Relaxed structures from a DFT study of interstitial Ti in HfSiO4 (I41/amd)

They can include metastable forms and reference structures, such as a clean host or a free molecule. Learned potentials proposed many of the starting structures, and made any amorphous part.

A periodic cell (Hf42O168Si42Ti, charge +4), relaxed in r2SCAN with forces of up to 0.13 eV/Å left:
253
Lattice="-13.1625 0 5.9708 -6.5812 -13.1625 0 3.2906 3.2906 14.927" pbc="T T T"
O -4.511 -8.232 0.321
Si -3.305 -4.973 0.759
O -6.575 -12.727 1.154
O -6.578 -10.28 1.177
O -9.86 -12.708 1.825
O -3.284 -3.728 1.825
O -3.31 -6.161 1.906
Si -6.579 -11.514 2.233
Si -6.569 -4.912 2.234
Hf -3.285 -1.591 2.211
O -1.221 -1.653 2.648
O -5.354 -1.592 2.648
O -5.316 -8.253 2.688
O -7.778 -8.163 2.707
O -11.939 -11.482 3.317
O -7.787 -11.523 3.327
O -7.817 -4.886 3.309
O -5.386 -4.881 3.371
Hf -9.874 -11.493 3.727
Si -6.544 -8.264 3.736
Hf -9.959 -4.928 3.694
Hf -3.226 -4.81 3.651
Si -6.581 -1.513 3.696
O -9.873 -9.424 4.148
O -9.85 -2.875 4.146
O -3.301 -2.823 4.124
O -3.291 -0.396 4.147
O -9.889 -6.986 4.155
O -3.483 -6.925 4.54
O -13.168 -9.411 4.812
O -13.173 -6.995 4.809
O -6.368 -6.994 4.848
O -6.613 -2.737 4.786
O 0.001 -0.461 4.8
O -6.565 -0.353 4.819
O -6.627 -9.437 4.857
Hf -6.787 -4.653 5.116
Hf -6.59 -11.6 5.194
Hf -13.162 -11.461 5.222
Si -9.919 -8.209 5.216
Hf -13.198 -4.924 5.223
Si -9.868 -1.648 5.217
Si -3.295 -1.606 5.223
O -17.671 -11.543 5.618
O -15.232 -11.536 5.625
O -11.088 -11.478 5.64
O -8.648 -11.506 5.641
O -8.686 -4.961 5.644
O -11.116 -4.932 5.622
O -2.036 -4.798 5.588
O -4.492 -4.738 5.674
Ti -4.827 -6.578 5.964
O -4.5 -8.418 6.269
O -15.258 -8.232 6.289
O -11.11 -8.22 6.314
O -8.687 -8.195 6.301
O -11.081 -1.657 6.299
O -4.514 -1.656 6.302
O -2.084 -1.656 6.305
O -8.646 -1.641 6.297
Si -16.455 -11.56 6.689
Si -9.871 -11.49 6.714
Hf -13.176 -8.202 6.698
Si -9.925 -4.945 6.715
Si -3.148 -4.756 6.719
Hf -13.16 -1.639 6.708
Hf -6.586 -1.553 6.744
Hf -6.784 -8.499 6.832
O -13.188 -10.261 7.144
O -13.159 -6.152 7.125
O -6.359 -6.161 7.095
O -13.162 -3.717 7.129
O -6.62 -3.718 7.088
O 0.002 0.359 7.12
O -6.57 0.469 7.141
O -6.617 -10.417 7.159
O -3.48 -6.242 7.395
O -16.46 -10.336 7.757
O -9.854 -10.273 7.796
O -9.888 -6.165 7.784
O -9.872 -3.733 7.787
O -9.87 0.407 7.794
O -3.301 0.453 7.792
O -3.217 -3.714 7.894
Hf -16.458 -8.31 8.087
Si -13.166 -11.478 8.221
Hf -9.954 -8.221 8.244
Si -13.142 -4.936 8.197
Si -6.527 -4.892 8.209
Hf -9.877 -1.667 8.2
Hf -3.284 -1.578 8.228
Si -0.007 1.519 8.245
O -7.814 -8.259 8.639
O -5.384 -8.274 8.576
O -11.993 -8.215 8.624
O -11.943 -1.66 8.613
O -7.792 -1.635 8.614
O -5.365 -1.645 8.619
O -1.227 -1.65 8.626
O -14.447 -8.17 8.652
O -7.765 -4.994 9.234
O -18.526 -11.518 9.293
O -14.388 -11.516 9.29
O -11.947 -11.49 9.294
O -14.368 -4.95 9.272
O -11.932 -4.949 9.287
O -5.301 -4.904 9.261
O -1.227 1.594 9.301
O 1.218 1.595 9.295
Hf -16.448 -11.586 9.686
Hf -9.879 -11.496 9.718
Si -13.203 -8.22 9.707
Si -6.563 -8.238 9.716
Hf -9.851 -4.939 9.688
Si -13.16 -1.674 9.687
Si -0.007 -1.663 9.705
Si -6.582 -1.647 9.707
Hf -3.275 -4.849 9.832
O -16.391 -9.451 10.021
O -3.301 -6.996 10.036
O -9.888 -9.428 10.114
O -9.873 -7.01 10.106
O -9.859 -2.881 10.101
O -9.882 -0.452 10.115
O -3.302 -0.405 10.116
O -3.296 -2.822 10.157
O -6.567 -9.455 10.778
O -13.178 -9.442 10.777
O -13.201 -7.011 10.793
O -6.553 -7.002 10.758
O -13.153 -2.887 10.77
O -6.581 -2.879 10.767
O -6.583 -0.431 10.781
O -0.005 -0.446 10.788
Si -16.317 -8.411 11.197
Si -9.851 -8.218 11.199
Si -3.287 -8.184 11.184
Hf -13.1 -4.944 11.191
Hf -6.58 -4.937 11.213
Si -9.871 -1.674 11.193
Si -3.302 -1.597 11.224
Hf -6.581 1.639 11.202
Hf -0.002 1.63 11.212
O -17.683 -11.503 11.609
O -15.254 -11.513 11.604
O -11.065 -4.945 11.599
O -8.64 -4.942 11.584
O -4.495 -4.921 11.627
O -2.08 -4.92 11.628
O 2.077 1.645 11.603
O -4.51 1.655 11.612
O -2.079 1.663 11.61
O -15.203 -8.37 12.324
O -11.07 -8.217 12.271
O -8.632 -8.219 12.267
O -4.502 -8.19 12.256
O -11.093 -1.678 12.265
O -8.656 -1.661 12.267
O -4.519 -1.615 12.292
O -2.086 -1.613 12.297
Hf -13.098 -8.247 12.695
Hf -6.566 -8.229 12.695
Si -9.847 -4.943 12.68
Si -3.289 -4.919 12.727
Hf -13.157 -1.696 12.687
Hf -0.02 -1.651 12.691
Hf -6.591 -1.644 12.693
Si -9.882 1.607 12.689
Si -3.292 1.66 12.691
O -13.155 -10.305 13.104
O -6.574 -10.302 13.099
O -13.188 -6.171 13.089
O -6.569 -6.144 13.096
O -13.168 -3.75 13.104
O -6.574 -3.722 13.099
O -6.595 0.427 13.098
O -0.002 0.422 13.108
O -16.471 -10.336 13.786
O -9.871 -10.285 13.771
O -9.858 -6.156 13.756
O -3.291 -6.137 13.791
O -9.862 -3.731 13.758
O -3.296 -3.704 13.796
O -9.882 0.4 13.764
O -3.29 0.446 13.774
Hf -9.842 -8.216 14.189
Hf -3.284 -8.222 14.173
Si -13.173 -4.966 14.183
Si -6.576 -4.933 14.186
Hf -9.879 -1.669 14.175
Hf -3.3 -1.621 14.191
Si -6.586 1.638 14.183
Si 0.002 1.647 14.179
Hf -16.386 -8.348 14.262
O -14.366 -8.22 14.609
O -11.933 -8.227 14.585
O -7.779 -8.212 14.592
O -5.35 -8.216 14.587
O -11.957 -1.671 14.591
O -7.806 -1.651 14.588
O -1.229 -1.676 14.618
O -5.367 -1.641 14.607
O -14.427 -4.997 15.23
O -11.963 -4.951 15.261
O -7.792 -4.933 15.265
O -5.364 -4.924 15.279
O -7.809 1.648 15.258
O -5.371 1.638 15.262
O -1.21 1.654 15.264
O 1.216 1.654 15.263
Si -13.134 -8.224 15.68
Si -6.562 -8.202 15.67
Hf -9.87 -4.936 15.659
Hf -3.31 -4.926 15.678
Si -6.594 -1.641 15.668
Hf -9.873 1.595 15.696
Hf -3.293 1.671 15.659
O -16.442 -9.431 16.089
O -9.858 -9.422 16.084
O -9.864 -6.994 16.078
O -9.892 -2.872 16.082
O -3.275 -2.859 16.124
O -9.891 -0.446 16.084
O -3.28 -0.407 16.094
O -13.157 -9.442 16.75
O -13.146 -7.008 16.749
O -13.192 -2.884 16.746
O -6.557 -6.99 16.756
O -6.597 -2.85 16.761
O -6.612 -0.427 16.753
Si -9.864 -8.202 17.163
Hf -13.141 -4.946 17.166
Hf -6.591 -4.925 17.167
Si -9.912 -1.66 17.161
Hf -6.585 1.652 17.157
O -11.088 -4.928 17.571
O -8.652 -4.921 17.578
O -8.658 1.634 17.576
O -4.508 1.707 17.566
O -15.233 -8.179 18.222
O -11.082 -8.204 18.24
O -8.693 -1.644 18.239
O -11.117 -1.65 18.25
Hf -13.158 -8.234 18.647
Si -9.874 -4.913 18.648
Si -9.874 1.651 18.659
O -13.165 -6.159 19.057
O -13.171 -3.723 19.059
O -6.586 2.854 19.061
O -9.883 0.435 19.74
O -9.868 2.873 19.728
Si -13.176 -4.942 20.119
O -11.961 -1.684 20.586

A periodic cell (Hf16O64Si16Ti, charge -4), relaxed in r2SCAN with forces of up to 0.32 eV/Å left:
97
Lattice="6.5812 -6.5812 5.9708 6.5812 6.5812 5.9708 -6.5812 -6.5812 5.9708" pbc="T T T"
O 1.137 -1.617 2.635
O -1.304 -1.647 2.69
Si -0.054 -1.637 3.716
Hf 3.243 1.664 3.653
O 3.239 -2.869 4.191
O 3.207 -0.422 4.208
O 0.055 -2.834 4.764
O -0.031 -0.405 4.784
Si 3.288 -1.641 5.25
Hf -0.038 -4.949 5.366
O -2.104 -4.253 5.373
O -4.37 -5.035 5.65
O 2.149 -4.908 5.573
O 2.078 1.703 5.639
O 4.559 -4.959 5.666
O 4.562 1.742 5.88
O 4.537 -1.652 6.277
O 2.098 -1.57 6.336
Si -2.953 -4.888 6.699
Si 3.298 -4.91 6.703
Hf 6.605 -1.723 6.715
Hf 0.017 -1.611 6.659
Hf 6.596 4.885 6.697
Si 3.252 1.677 6.764
O 0.305 -6.266 6.907
O 0.341 -3.592 6.967
O 6.577 -6.192 7.139
O 6.602 -3.771 7.129
O 6.625 0.364 7.169
O 6.641 2.84 7.25
O 3.231 -6.126 7.78
O -3.435 -3.653 7.774
O 3.277 -3.69 7.789
O 3.22 0.435 7.807
O 3.188 2.89 7.847
Ti -1.429 -6.286 7.868
O -3.586 -6.147 7.95
Hf 3.236 -8.187 8.197
Si 6.535 -4.967 8.218
Hf 3.238 -1.601 8.237
Hf -3.378 -8.203 8.279
Si 6.59 1.584 8.258
Si -0.296 -4.177 8.433
O -1.263 -1.389 8.527
O 1.164 -8.255 8.575
O 5.348 -1.711 8.577
O 7.794 -1.703 8.626
O 1.23 -1.635 8.655
O -1.283 -8.285 8.782
O 5.32 1.558 9.236
O 5.285 -4.952 9.256
O 7.7 -4.921 9.348
O 1.115 -4.819 9.329
O 7.8 1.579 9.328
Si -0.107 -2.019 9.593
Si 0.032 -8.331 9.738
O -1.274 -5.408 9.714
Hf 3.141 -4.883 9.687
Si 6.55 -1.681 9.659
Hf 9.861 1.643 9.716
Hf 3.298 1.74 9.742
O 3.063 -9.31 10.033
O 3.242 -6.929 10.113
O 9.997 -2.851 10.087
O 3.371 -0.389 10.128
O 9.863 -0.428 10.117
O 3.331 -2.816 10.175
O -0.049 -0.597 10.744
O 6.532 -0.456 10.685
O 0.047 -9.572 10.784
O 6.531 -2.889 10.75
O 0.163 -7.16 10.855
O 0.042 -2.921 11.003
Hf 0.101 -11.699 11.199
Si 3.249 -8.171 11.166
Hf 6.558 -4.932 11.202
Si 3.327 -1.569 11.236
Si 9.932 -1.648 11.174
Hf -0.027 -5.032 11.271
O 2.079 -4.938 11.621
O 4.51 -4.911 11.639
O 4.506 -8.182 12.189
O 8.705 -1.719 12.218
O 2.088 -8.198 12.297
O 2.108 -1.632 12.296
O 11.093 -1.634 12.302
O 4.541 -1.522 12.356
Hf 6.655 -1.654 12.608
Si 3.285 -4.921 12.7
O 6.642 -6.131 13.06
O 6.597 -3.741 13.129
O 3.25 -6.142 13.76
O 3.274 -3.718 13.784
Hf 3.305 -8.221 14.14
Si 6.583 -4.97 14.191
O 5.357 -4.98 15.248
O 7.786 -4.999 15.286

A periodic cell (Hf16O64Si16Ti, charge -4), relaxed in r2SCAN with forces of up to 0.16 eV/Å left:
97
Lattice="6.5812 -6.5812 5.9708 6.5812 6.5812 5.9708 -6.5812 -6.5812 5.9708" pbc="T T T"
O 1.383 -1.881 2.439
O -1.273 -1.842 2.357
Hf 3.341 1.631 3.695
Si 0.902 -1.543 4.015
O 3.432 -2.882 4.122
O 3.575 -0.364 4.09
Ti -1.482 -1.632 4.367
O 0.232 -2.86 4.919
Si 2.994 -1.581 5.108
Hf 0 -4.862 5.216
O 0.014 -0.327 5.172
O 4.517 -4.976 5.642
O -4.513 -4.916 5.641
O -2.079 -4.936 5.612
O 2.092 -4.905 5.622
O 2.104 1.595 5.618
O 4.525 1.694 5.636
O 4.363 -1.608 6.275
O 2.08 -1.662 6.526
Si -3.285 -4.946 6.687
Si 3.3 -4.922 6.696
Hf 6.398 -1.662 6.683
Si 3.308 1.628 6.694
Hf 6.619 4.882 6.755
Hf -0.028 -1.593 6.873
O -0.013 -6.124 7.091
O 6.589 0.388 7.133
O 6.629 2.782 7.068
O 6.613 -6.181 7.152
O 0.032 -3.712 7.18
O 6.577 -3.746 7.171
O -3.258 -6.171 7.747
O 3.254 2.854 7.734
O 3.312 -6.148 7.75
O -3.285 -3.753 7.77
O 3.331 -3.743 7.81
O 3.315 0.453 7.809
Hf 3.376 -8.234 8.003
Hf -3.111 -8.239 8.183
Si 6.615 -4.982 8.233
Si 0.026 -4.945 8.206
Hf 3.293 -1.644 8.194
Si 6.626 1.622 8.189
O 1.226 -8.214 8.34
O -1.068 -8.257 8.611
O 5.376 -1.654 8.591
O 7.82 -1.648 8.607
O -1.203 -1.637 8.727
O 1.267 -1.665 8.77
O 5.409 1.653 9.249
O 7.846 1.663 9.249
O 1.241 -5.002 9.28
O 5.407 -4.974 9.306
O 7.836 -5.01 9.299
O -1.189 -4.889 9.271
Si 0.244 -8.236 9.739
Hf 3.332 -4.955 9.687
Si 6.613 -1.627 9.666
Hf 3.336 1.687 9.682
Hf 9.904 1.679 9.677
Si 0.02 -1.632 9.782
O 9.877 -2.88 10.026
O 9.882 -0.391 10.014
O 3.27 -9.416 10.051
O 3.264 -7.022 10.076
O 3.37 -2.875 10.111
O 3.368 -0.404 10.1
Si 2.285 -8.234 10.717
O 6.58 -2.852 10.733
O 6.57 -0.397 10.723
O -0.229 -9.47 10.831
O -0.196 -6.965 10.776
O 0.018 -2.877 10.81
O 0.027 -0.382 10.795
Si 9.881 -1.628 11.04
Hf -0.01 -11.494 11.228
Hf -0.003 -4.965 11.186
Si 3.335 -1.634 11.154
Hf 6.605 -4.923 11.259
O 2.089 -4.957 11.586
O 4.524 -4.933 11.593
O 8.655 -1.624 12.082
O 11.101 -1.622 12.088
O 2.109 -1.626 12.174
O 2.022 -8.245 12.32
O 4.545 -1.641 12.253
O 4.592 -8.266 12.371
Hf 6.62 -1.614 12.637
Si 3.309 -4.941 12.655
O 6.586 -3.713 13.074
O 6.682 -6.126 13.32
O 3.308 -6.144 13.72
O 3.374 -3.726 13.719
Hf 3.335 -8.233 14.031
Si 6.616 -4.844 14.246
O 5.379 -4.899 15.28
O 7.82 -4.756 15.322

A periodic cell (Hf16O64Si16Ti, charge +1, atomic moments summing to 0.9 μB), relaxed in r2SCAN with forces of up to 0.55 eV/Å left:
97
Lattice="6.5812 -6.5812 5.9708 6.5812 6.5812 5.9708 -6.5812 -6.5812 5.9708" pbc="T T T"
O -1.244 -1.607 2.644
O 1.19 -1.605 2.657
Si -0.029 -1.569 3.718
Hf 3.255 1.665 3.734
O 3.287 -2.846 4.133
O 3.275 -0.419 4.121
O -0.03 -2.76 4.807
O -0.033 -0.369 4.8
Hf 0.134 -4.765 5.207
Si 3.282 -1.628 5.212
O -4.543 -4.889 5.622
O 2.142 -4.933 5.613
O 4.535 -4.939 5.617
O 2.052 1.643 5.645
O 4.481 1.622 5.62
O -2.127 -4.638 5.675
O 2.063 -1.623 6.289
O 4.489 -1.634 6.307
Si 3.336 -4.933 6.699
Si -3.365 -4.836 6.735
Hf -0.022 -1.612 6.709
Hf 6.578 -1.649 6.676
Si 3.277 1.635 6.714
Hf 6.516 4.936 6.728
O -0.178 -6.124 7.001
O 6.57 -6.147 7.121
O 0.066 -3.685 7.137
O 6.546 -3.708 7.112
O 6.573 0.414 7.136
O 6.461 2.855 7.156
O -3.304 -6.137 7.719
O 3.299 -6.149 7.773
O -3.37 -3.677 7.844
O 3.302 -3.714 7.764
O 3.283 0.432 7.818
O 3.308 2.862 7.786
Hf -3.336 -8.223 8.229
Hf 3.273 -8.215 8.194
Si -0.053 -4.942 8.164
Si 6.558 -4.925 8.194
Hf 3.261 -1.659 8.168
Si 6.552 1.626 8.218
O 7.814 -1.715 8.532
O -1.244 -8.204 8.569
O 1.185 -8.176 8.597
O -1.227 -1.645 8.611
O 1.205 -1.615 8.607
O 5.343 -1.608 8.709
O 1.177 -5.029 9.226
O 7.805 1.748 9.249
O -1.258 -4.918 9.253
O 5.337 -4.914 9.269
O 7.774 -4.928 9.277
O 5.368 1.508 9.376
Si -0.041 -8.21 9.671
Hf 3.259 -4.968 9.665
Si 6.671 -1.7 9.652
Si -0.012 -1.646 9.691
Hf 3.213 1.724 9.682
Hf 9.873 1.653 9.678
O 3.163 -2.909 10.049
O 3.235 -9.394 10.065
O 3.285 -6.992 10.099
O 9.859 -2.854 10.122
O 9.851 -0.425 10.094
O 3.137 -0.459 10.193
O -0.031 -9.433 10.742
O 6.882 -0.458 10.706
O -0.054 -7.007 10.766
O -0.008 -2.875 10.76
O 6.602 -2.867 10.773
O -0.008 -0.436 10.777
Ti 4.947 0.026 11.119
Hf -0.019 -11.519 11.177
Si 3.274 -8.205 11.174
Hf -0.034 -4.941 11.179
Hf 6.549 -4.928 11.183
Si 3.104 -1.789 11.181
Si 9.863 -1.634 11.183
O 2.03 -4.915 11.596
O 4.47 -4.911 11.583
O 2.052 -8.206 12.232
O 4.439 -1.729 12.159
O 4.485 -8.217 12.261
O 1.991 -1.737 12.319
O 8.673 -1.671 12.294
O 11.076 -1.621 12.258
Si 3.258 -4.918 12.667
Hf 6.628 -1.689 12.674
O 6.547 -6.147 13.088
O 6.553 -3.725 13.09
O 3.26 -6.133 13.747
O 3.293 -3.698 13.747
Hf 3.294 -8.197 14.158
Si 6.545 -4.938 14.165
O 5.337 -4.939 15.242
O 7.757 -4.93 15.241

A periodic cell (Hf16O64Si16Ti, charge +3, atomic moments summing to 0.9 μB), relaxed in r2SCAN with forces of up to 0.25 eV/Å left:
97
Lattice="6.5812 -6.5812 5.9708 6.5812 6.5812 5.9708 -6.5812 -6.5812 5.9708" pbc="T T T"
O 1.226 -1.598 2.635
O -1.178 -1.632 2.657
Si 0.04 -1.602 3.724
Hf 3.257 1.649 3.731
O 3.243 -2.872 4.144
O 3.306 -0.43 4.14
O 0.018 -2.823 4.785
O 0.023 -0.408 4.803
Hf -0.142 -4.805 5.148
Si 3.304 -1.647 5.223
O -4.528 -4.932 5.628
O -2.126 -4.927 5.598
O 4.517 -4.821 5.55
O 2.061 1.661 5.62
O 4.496 1.655 5.664
O 2.021 -4.962 5.826
O 2.091 -1.659 6.308
O 4.531 -1.647 6.295
Si -3.324 -4.925 6.714
Si 3.436 -4.797 6.706
Hf 0.011 -1.606 6.717
Hf 6.595 -1.614 6.714
Si 3.266 1.635 6.709
Hf 6.602 4.969 6.691
Ti 1.551 -6.565 6.903
O 6.546 -6.117 7.102
O -0.112 -3.662 7.085
O 6.555 -3.678 7.119
O 6.602 0.457 7.122
O 6.597 2.885 7.139
O -0.256 -6.075 7.189
O 3.352 -6.182 7.652
O -3.287 -6.137 7.797
O -3.301 -3.704 7.772
O 3.414 -3.69 7.837
O 3.267 0.434 7.796
O 3.256 2.845 7.807
Hf -3.333 -8.204 8.227
Si 6.564 -4.905 8.187
Si -0.122 -4.784 8.236
Hf 3.307 -1.605 8.209
Si 6.597 1.663 8.208
Hf 3.436 -8.35 8.271
O 1.198 -8.04 8.489
O -1.233 -8.301 8.612
O -1.218 -1.619 8.618
O 1.221 -1.64 8.606
O 7.823 -1.615 8.647
O 5.384 -1.52 8.677
O 1.259 -4.984 9.061
O 5.347 -4.96 9.274
O 7.776 -4.908 9.272
O 5.354 1.663 9.276
O 7.781 1.658 9.335
O -1.245 -4.823 9.361
Hf 9.899 1.662 9.62
Si 0.01 -8.169 9.667
Hf 3.303 -4.897 9.729
Si 0.007 -1.626 9.69
Si 6.619 -1.59 9.731
Hf 3.246 1.623 9.696
O 3.289 -9.433 10.111
O 3.296 -7.01 10.059
O 3.254 -2.852 10.113
O 9.903 -2.86 10.075
O 3.255 -0.417 10.108
O 9.901 -0.385 10.166
O 0.1 -9.404 10.715
O -0.014 -6.957 10.741
O 0.039 -2.856 10.76
O 6.508 -2.854 10.769
O -0.011 -0.409 10.769
O 6.723 -0.419 10.931
Si 9.98 -1.672 11.145
Hf 0.021 -11.484 11.167
Si 3.288 -8.193 11.187
Hf 6.579 -4.963 11.153
Hf -0.04 -4.907 11.234
Si 3.209 -1.634 11.169
O 2.065 -4.929 11.551
O 4.496 -4.918 11.595
O 4.512 -8.195 12.25
O 8.713 -1.691 12.226
O 2.078 -8.187 12.266
O 11.126 -1.712 12.282
O 2.038 -1.616 12.273
O 4.416 -1.64 12.26
Si 3.265 -4.926 12.659
Hf 6.329 -1.876 12.665
O 6.584 -6.168 13.078
O 6.596 -3.785 13.086
O 3.265 -3.707 13.741
O 3.27 -6.128 13.756
Hf 3.302 -8.223 14.15
Si 6.582 -4.993 14.176
O 7.791 -4.952 15.249
O 5.359 -4.935 15.222

A periodic cell (Hf16O64Si16Ti, charge +4), relaxed in HSE06 with forces of up to 0.25 eV/Å left:
97
Lattice="6.5812 -6.5812 5.9708 6.5812 6.5812 5.9708 -6.5812 -6.5812 5.9708" pbc="T T T"
Ti 1.467 0.266 1.597
O -1.198 -1.703 2.622
O 1.239 -1.361 2.662
Si -0.028 -1.619 3.729
Hf 3.424 1.707 3.786
O 3.33 -0.414 4.134
O 3.286 -2.84 4.156
O 0.075 -2.864 4.745
O -0.017 -0.446 4.852
Hf 0.042 -4.922 5.2
Si 3.294 -1.612 5.237
O -2.081 -4.88 5.546
O 4.485 -4.906 5.641
O 2.066 1.652 5.574
O 4.513 1.712 5.641
O 2.078 -4.922 5.666
O -4.614 -5.088 6.066
O 2.08 -1.625 6.303
O 4.507 -1.618 6.298
Hf 6.35 4.793 6.564
Si 3.294 -4.92 6.749
Si -3.122 -4.834 6.732
Hf 0.012 -1.669 6.731
Hf 6.584 -1.552 6.696
Si 3.264 1.669 6.682
O 6.412 -6.25 7.017
O -0.002 -3.721 7.098
O 6.584 0.489 7.081
O 6.673 2.882 7.143
O -0.025 -6.116 7.152
O 6.486 -3.608 7.252
O 3.277 -6.153 7.794
O -3.127 -6.125 7.793
O -3.135 -3.681 7.824
O 3.344 -3.716 7.839
O 3.263 0.461 7.762
O 3.269 2.872 7.769
Hf 3.282 -8.204 8.232
Si 0.037 -4.893 8.213
Hf 3.277 -1.627 8.206
Si 6.621 1.65 8.197
Hf -3.122 -8.351 8.296
O 1.215 -1.653 8.612
O -1.214 -1.648 8.595
O 5.347 -1.499 8.606
O 7.806 -1.452 8.56
O -1.15 -8.252 8.686
O 1.232 -8.206 8.652
Si 6.518 -4.155 8.735
O 7.894 -5.063 8.993
O -1.161 -4.917 9.306
O 1.24 -4.907 9.284
O 5.403 1.634 9.253
O 7.802 1.594 9.305
O 5.375 -5.057 9.372
Si 6.597 -1.541 9.61
Hf 3.352 1.66 9.587
Hf 3.288 -4.926 9.728
Si -0.008 -1.625 9.658
Hf 9.865 1.631 9.733
Si 0.066 -8.235 9.764
O 3.263 -9.463 10.126
O 3.316 -7.019 10.112
O 6.682 -3.137 10.104
O 9.776 -2.836 10.09
O 3.284 -0.366 10.143
O 9.852 -0.414 10.13
O 3.251 -2.811 10.183
O -0.024 -2.853 10.743
O -0.054 -0.423 10.729
O 0.047 -9.433 10.84
O 0.026 -6.996 10.781
O 6.56 -0.566 10.87
Hf -0.096 -11.49 11.197
Si 3.306 -8.231 11.189
Hf 0.044 -4.944 11.181
Si 3.289 -1.571 11.224
Si 9.755 -1.638 11.17
Hf 6.521 -5.07 11.363
O 2.091 -4.944 11.608
O 4.505 -4.889 11.67
O 4.531 -8.221 12.246
O 10.968 -1.681 12.248
O 2.102 -8.232 12.271
O 4.509 -1.697 12.309
O 8.565 -1.678 12.257
O 2.059 -1.385 12.354
Si 3.272 -4.929 12.708
Hf 6.59 -1.553 12.812
O 6.61 -3.699 13.073
O 6.603 -6.127 13.178
O 3.329 -6.119 13.788
O 3.213 -3.712 13.78
Hf 3.311 -8.172 14.151
Si 6.615 -4.876 14.228
O 7.804 -4.885 15.344
O 5.374 -4.84 15.269

A periodic cell (Hf16O64Si16Ti, charge +3, net moment 1 μB), relaxed in HSE06 with forces of up to 0.14 eV/Å left:
97
Lattice="6.5812 -6.5812 5.9708 6.5812 6.5812 5.9708 -6.5812 -6.5812 5.9708" pbc="T T T"
O -1.204 -1.707 2.639
O 1.238 -1.461 2.634
Si -0.007 -1.602 3.732
Hf 3.392 1.694 3.773
O 3.318 -0.427 4.109
O 3.32 -2.853 4.163
O 0.066 -2.829 4.775
O -0.024 -0.38 4.793
Hf 0.035 -4.918 5.194
Si 3.296 -1.614 5.231
O -2.066 -4.83 5.526
O 2.071 -4.932 5.65
O 4.468 -4.927 5.62
O 2.072 1.646 5.555
O 4.506 1.678 5.634
O -4.56 -5.11 6.003
O 2.077 -1.62 6.294
O 4.508 -1.609 6.3
Hf 6.394 4.797 6.641
Si 3.275 -4.921 6.732
Si -3.092 -4.823 6.722
Hf 0.004 -1.633 6.721
Hf 6.58 -1.608 6.721
Si 3.259 1.659 6.676
O -0.033 -6.132 7.117
O -0.011 -3.71 7.117
O 6.439 -3.689 7.094
O 6.595 0.438 7.114
O 6.632 2.847 7.117
O 6.309 -6.14 7.171
Ti -4.936 -6.404 7.462
O -3.018 -6.14 7.754
O 3.324 -6.132 7.808
O -3.147 -3.689 7.831
O 3.302 -3.71 7.808
O 3.266 0.454 7.763
O 3.253 2.87 7.759
Hf 3.272 -8.205 8.224
Si 0.016 -4.921 8.193
Si 6.383 -4.823 8.203
Hf 3.287 -1.633 8.203
Si 6.606 1.631 8.196
Hf -3.103 -8.366 8.285
O -1.142 -8.257 8.641
O 1.244 -8.188 8.619
O 7.783 -1.659 8.613
O -1.218 -1.609 8.626
O 1.213 -1.62 8.631
O 5.355 -1.645 8.637
O 7.851 -5.11 8.922
O 5.38 1.662 9.235
O -1.177 -4.926 9.305
O 1.221 -4.931 9.275
O 7.801 1.643 9.287
O 5.358 -4.829 9.399
Hf 3.342 1.661 9.591
Si 0.071 -8.219 9.718
Hf 3.256 -4.919 9.731
Si -0.005 -1.614 9.694
Si 6.577 -1.648 9.702
Hf 9.852 1.623 9.718
O 3.241 -9.458 10.125
O 3.311 -7.013 10.117
O 9.82 -2.852 10.114
O 3.225 -2.829 10.149
O 3.316 -0.38 10.131
O 9.851 -0.426 10.117
O 0.052 -9.434 10.781
O 0.02 -7.007 10.778
O -0.029 -2.854 10.762
O 6.632 -2.876 10.771
O -0.027 -0.427 10.816
O 6.561 -0.432 10.779
Hf -0.101 -11.468 11.151
Si 3.295 -8.229 11.194
Hf 0.02 -4.959 11.177
Si 3.297 -1.602 11.193
Si 9.801 -1.638 11.177
Hf 6.53 -4.921 11.306
O 2.071 -4.938 11.609
O 4.493 -4.92 11.66
O 2.089 -8.24 12.282
O 4.517 -8.226 12.258
O 4.495 -1.707 12.286
O 11.014 -1.675 12.255
O 8.628 -1.606 12.277
O 2.053 -1.461 12.291
Si 3.266 -4.95 12.7
Hf 6.6 -1.624 12.674
O 6.607 -6.128 13.134
O 6.619 -3.711 13.136
O 3.277 -6.143 13.781
O 3.24 -3.734 13.778
Hf 3.292 -8.189 14.173
Si 6.614 -4.922 14.219
O 5.366 -4.903 15.261
O 7.8 -4.935 15.34
